DFT results

Mo$_2$RuNi [I4/mmm] by WC → computed band gap 0.0 eV
Al$_3$BSb$_4$ [Amm2] by r2SCAN meta-GGA (remark: doubtful: the gap is so narrow that the bands may be crossed or inverted) → computed band gap 0.0 eV
ordered CdS$_{0.4}$Se$_{0.6}$ [R3m], +1% biaxial strain in the (0001) plane by HSE06 hybrid DFT → computed band gap 1.5 eV
ordered Zn$_{0.625}$Hg$_{0.375}$S [P3m1], on the lattice of Cd5Hg3S8 by DFT (PBEsol) → computed band gap 0.2 eV
CdHg$_4$STe$_4$ [Imm2], on the lattice of MgHg4STe4 by DFT-LDA → computed band gap 0.0 eV
Sc2InAlN4 [P3m1], at 4 GPa by HSE06 hybrid DFT (remark: doubtful: the cell's symmetry or starting geometry may have kept it from a lower structure) → computed band gap 2.9 eV
CsAu [Cmcm] by HSE06 hybrid DFT → computed band gap 0.4 eV; vs observed: CsAu (Pm-3m): optical gap 2.6 eV (optical absorption)
HfZr$_2$TiO$_8$ [P$\bar{4}$2m] by HSE06 hybrid DFT → computed band gap 5.2 eV
MnIrRhSn [Pmmm] by DFT-LDA (remark: not the ground state) → computed band gap 0.0 eV
RbAuSeS$_2$ [C2/c] by DFT-LDA → computed band gap 1.0 eV
CsNa$_2$As [R$\bar{3}$m] by rev-vdW-DF2 (remark: doubtful: the gap is so narrow that the bands may be crossed or inverted) → computed band gap 0.0 eV
ordered NaSe$_{0.75}$S$_{0.25}$ [P3m1] by DFT-LDA → computed band gap 0.5 eV
GdLaO$_2$ [C2/m] by WC → computed band gap 0.0 eV
TaNiGa [F$\bar{4}$3m], -1% biaxial strain in the (001) plane by DFT (PBEsol) → computed band gap 0.2 eV
BeZn$_3$Te$_4$ [P$\bar{4}$m2] by DD-r2SCANH → computed band gap 3.0 eV
Mo$_5$Sn [Cmmm], on the lattice of Ta5Sn by HISS → computed band gap 0.0 eV